Q: What does HSE06@PBE give for ZrWO5 (I4mm)?
A: The calculated smallest direct gap is 3.168 eV.

Q: What does r2SCAN meta-GGA give for GaAl₅P₃As₃ (#156) ((0001) biaxial strain, ε = -1%)?
A: The lattice constant a is 3.902 Å, the lattice constant c is 19.41 Å, the density is 3.389 g/cm³, the mean distance to the nearest neighbour is 2.388 Å, the shortest distance from Al to its first shell of neighbours is 2.368 Å and the longest distance from Al to its first shell of neighbours is 2.453 Å.

Q: What does SevenNet-0 (machine-learned potential) give for wurtzite CdO?
A: The shear modulus (Hill average) is 18.34 GPa, the Young's modulus (Hill average) is 51.43 GPa, the elastic constant C11 is 116.0 GPa, the elastic constant C12 is 80.38 GPa, the elastic constant C13 is 71.76 GPa and the elastic constant C33 is 109.0 GPa.

Q: What does DFT (PBE) give for ordered AlP₀.₂₅As₀.₇₅ (#8)?
A: The volume is 22.8 Å³ per atom.

Q: What does vdW-DF-cx give for WS₂ (#194) ((0001) biaxial strain, ε = +2%)?
A: The volume is 18.3 Å³ per atom.
Experiment gives unstrained WS2 (P63/mmc) a volume of 17.68 Å³/atom (diffraction).

Q: What does DFT (PBEsol) give for PtSTe (#8) (uniaxial [010] strain of -1.5%)?
A: The volume is 21.6 Å³ per atom.

Q: What does DFT (PBE) give for hcp Os?
A: The mean Fermi velocity is 7.830 10⁵ m/s.

Q: What does PBE+D3(BJ) give for NiSnH₃ (#63)?
A: The density is 5.364 g/cm³, the mean distance to the nearest neighbour is 1.439 Å, the lattice constant a is 3.306 Å, the lattice constant b is 13.79 Å, the lattice constant c is 4.899 Å and the mean distance from the Ni site to its 4 nearest neighbours is 1.656 Å.

Q: What does MACE-MPA-0+D3(BJ) (machine-learned potential) give for InSc₂N₃ (#164)?
A: The energy of formation is -1.35 eV per atom.

Q: What does DFT (PBE) give for Sc₂AlGaO₆ (#148) (under 15 GPa)?
A: The calculated smallest direct gap is 4.476 eV.

Task: estimate the WC result for ordered Cs₀.₅Na₀.₅F (#166).
Answer: mean electron mass 0.42 electron masses

Task: estimate the HSE06@PBE result for Ca₃PbF₈ (#65) ((001) biaxial strain, ε = +3%).
Answer: calculated smallest direct gap 6.272 eV

Q: What does DFT (PBEsol) give for a sheet of ZrTiSn2S8 (+3% biaxial strain in its plane)?
A: The ionization potential is 6.74 eV.

Q: What does SCAN give for TlGaSeTe (#99)?
A: The density of states within about 0.2 eV of the Fermi level is 0.357 states/eV per atom and the mean Fermi velocity is 7.134 10⁵ m/s.

Task: estimate the optB86b-vdW result for SnBiSbTe₄ (#160) (remark: doubtful: the gap is so narrow that the bands may be inverted).
Answer: hole mass (harmonic mean over directions) 0.069 m_e

Task: estimate the DFT (PBE) result for Mg₂ZnO₃ (#71).
Answer: energy of formation -2.26 eV per atom

Task: estimate the DFT (PBEsol) result for MoAg (#65) ((001) biaxial strain, ε = +0.8%).
Answer: longest distance from Ag to its first shell of neighbours 2.924 Å and strain normal to the (001) plane -0.813 %

Q: What does MS2 give for La4FeRu3Si4 (I-42m) (remark: doubtful: it includes the strain energy of another functional's geometry)?
A: The energy of formation is -0.66 eV per atom.

Task: estimate the DFT (PBEsol) result for TaNbCN (Pmm2).
Answer: lowest optical phonon at the zone centre (negative if imaginary) 166.9 cm⁻¹

Q: What does r2SCAN meta-GGA give for FeCoPt₂ (#225) (remark: not the ground state)?
A: The net moment is 1.51 μB per atom.

Task: estimate the DFT (PBEsol) result for ordered Sn₀.₅Ge₀.₅ (#186).
Answer: volume 28.5 Å³ per atom

Task: estimate the DFT (PBE) result for CsCdClI₂ (#47).
Answer: calculated band gap 1.69 eV

Q: What does DFT (PBEsol) give for MgScInC (P-6m2)?
A: The energy of formation is -0.18 eV per atom.

Q: What does DFT-LDA give for TiSiCSn (#25)?
A: The net moment is 0.00 μB per atom.

Task: estimate the DFT (PBEsol) result for a two-dimensional (2D) nanosheet of SnSe.
Answer: ionization potential 4.21 eV

Task: estimate the EAM (force field) result for AgAl (#194) (remark: doubtful: it relaxed to a cell whose proportions differ from the given one's by over 8%).
Answer: volume 16.8 Å³ per atom
When AgAl (R-3m) is measured, the volume is 17.18 Å³/atom (diffraction).

Task: estimate the DFT (PBEsol) result for ZrSiO₄ (#164).
Answer: volume 22.6 Å³ per atom
As measured, ZrSiO4 (I41/amd) has a volume of 10.95 Å³/atom (diffraction).

Task: estimate the PET-OMAD-S (machine-learned potential) result for Y3Sc4N7 (C2/m) (C2/m order with 48% unlike pairs).
Answer: lowest optical phonon at the zone centre (negative if imaginary) 144.4 cm⁻¹

Task: estimate the r2SCAN meta-GGA result for GaAlP2 (R3m).
Answer: bulk modulus 90 GPa

Q: What does PBE+D3(BJ) give for ordered Se₁.₅S₅.₅As (#2) (uniaxial [001] strain of +1.6%)?
A: The longest distance from As to its first shell of neighbours is 2.262 Å and the mean transverse strain is -0.203 %.

Q: What does GFN1-xTB (tight binding) give for NbPt3S6Se2 (P2/m) (-2% biaxial strain in the (100) plane)?
A: The calculated band gap is 0.00 eV.

Task: estimate the DFT (PBEsol) result for BaSrHf₂O₆ (#225) ((001) biaxial strain, ε = +1.5%).
Answer: energy relative to the unstrained cell 7.194 meV/atom and mean in-plane stress, positive in tension 5.495 GPa